{"formula": "NiPtCu8", "sg": "#10", "xc": "PBEsol", "density of states within about 0.2 eV of the Fermi level [states/eV per atom]": 0.406, "shear modulus (Hill average) [GPa]": 71.07, "Young's modulus (Hill average) [GPa]": 189.2, "Poisson's ratio (Hill average)": 0.331, "longitudinal speed of sound in a polycrystal [km/s]": 5.093, "transverse speed of sound in a polycrystal [km/s]": 2.560}
{"formula": "ScIr2Ga", "sg": "#225", "case": "(110) biaxial strain, ε = +2%", "xc": "HSE06", "volume [Å³ per atom]": 15.3}
{"formula": "In2SeI4", "sg": "#139", "xc": "HSE06", "computed smallest direct gap [eV]": 1.968}
{"formula": "orthorhombic Ta3N5", "case": "(010) biaxial strain, ε = +2.25%", "xc": "HSE06", "computed smallest direct gap [eV]": 2.373}
{"formula": "LaN2", "sg": "I4/mmm", "xc": "HSE06", "volume [Å³ per atom]": 14.3}
{"formula": "LaLu3N2Se2F2", "sg": "Cm", "case": "-0.5% biaxial strain in the (010) plane", "xc": "r2SCAN", "remark": "without LO-TO splitting", "highest zone-center phonon [cm⁻¹]": 598}
{"formula": "TaW", "sg": "#25", "xc": "r2SCAN", "formation energy [eV per atom]": 0.07}
{"formula": "NaKInGaF6", "sg": "F-43m", "xc": "HSE06", "remark": "doubtful: it includes the strain energy of another functional's geometry", "energy of mixing from NaIn2GaF6 and NaK2GaF6 in the Fm-3m structure [meV/atom]": 1.118}
{"formula": "Ba2SiO4", "sg": "#70", "measured": "Ba2SiO4 (Pnma): volume 15.84 Å³/atom (diffraction)", "xc": "PBEsol", "volume [Å³ per atom]": 17.1}
{"formula": "Sc3CoPd2Ag3Zn3", "sg": "#44", "xc": "PET-OMat-S (machine-learned potential)", "shear modulus (Hill average) [GPa]": 16.22, "Young's modulus (Hill average) [GPa]": 46.15, "highest zone-centre vibration of the computed cell [cm⁻¹]": 229.1, "energy of mixing from ScPdAgZn and ScCoAgZn in the F-43m structure [meV/atom]": -6.030, "Poisson's ratio (Hill average)": 0.423, "longitudinal speed of sound in a polycrystal [km/s]": 3.963}
{"formula": "YNiC2", "sg": "#38", "xc": "r2SCAN", "remark": "without LO-TO splitting", "highest zone-center phonon [cm⁻¹]": 1364}
{"formula": "Cs2AlCl5", "sg": "#107", "xc": "PBEsol", "bulk modulus [GPa]": 11}
{"formula": "ordered InP0.75Sb0.25", "sg": "#38", "xc": "optB88-vdW", "remark": "doubtful: it includes the strain energy of another functional's geometry", "formation energy [eV per atom]": -0.14}
{"formula": "Cs2Na2SeTe", "sg": "#99", "xc": "SCAN", "volume [Å³ per atom]": 36.8}
{"formula": "Zn4S2SeTe", "sg": "#38", "xc": "DSH", "computed band gap [eV]": 2.20}
{"formula": "K4H2O2BrCl", "sg": "#6", "xc": "EV93", "remark": "doubtful", "hole mass (harmonic mean over directions) [m_e]": 5.011}
{"formula": "NaZnIrH6", "sg": "#216", "xc": "HSE06", "computed smallest direct gap [eV]": 4.546}
{"formula": "TiSi2O6", "sg": "#162", "xc": "r2SCAN", "remark": "without LO-TO splitting", "highest zone-center phonon [cm⁻¹]": 830}
{"formula": "LaTiBiO6", "sg": "#149", "xc": "SevenNet-l3i5 (machine-learned potential)", "elastic constant C44 [GPa]": 46.37, "Poisson's ratio (Hill average)": 0.338, "longitudinal speed of sound in a polycrystal [km/s]": 5.316, "transverse speed of sound in a polycrystal [km/s]": 2.631, "elastic Debye temperature [K]": 358.5}
{"formula": "PdCuO2", "sg": "#166", "xc": "WC", "computed band gap [eV]": 0.00}
{"formula": "NiRh2Al3", "sg": "P-3m1", "xc": "r2SCAN", "density of states within about 0.2 eV of the Fermi level [states/eV per atom]": 0.607, "Drude plasma energy (mean over directions) [eV]": 5.440, "Drude plasma energy (in the basal plane) [eV]": 5.477, "Drude plasma energy (along c) [eV]": 5.365, "resistivity times mean free path, ρλ (mean over directions) [10⁻¹⁶ Ω m²]": 9.409, "resistivity times mean free path, ρλ (in the basal plane) [10⁻¹⁶ Ω m²]": 9.348}
{"formula": "ordered Sc0.5In0.5N", "sg": "#59", "case": "P = 4 GPa", "xc": "r2SCAN", "lattice constant a [Å]": 3.240, "lattice constant b [Å]": 4.566, "lattice constant c [Å]": 6.406, "density [g/cm³]": 6.580, "mean distance to the nearest neighbour [Å]": 2.244, "shortest distance from N to its first shell of neighbours [Å]": 2.214}
{"formula": "ordered Ta5Mo0.5W0.5", "sg": "#12", "case": "(001) biaxial strain, ε = +0.75%", "xc": "LDA", "density of states within about 0.4 eV of the Fermi level [states/eV per atom]": 1.144}
{"formula": "CdSe", "sg": "Fm-3m", "case": "+2.4% biaxial strain in the (110) plane", "measured": "unstrained CdSe (P63mc): volume 28.05 Å³/atom (diffraction)", "xc": "PET-MAD-S 1.6 (machine-learned potential)", "volume [Å³ per atom]": 23.6}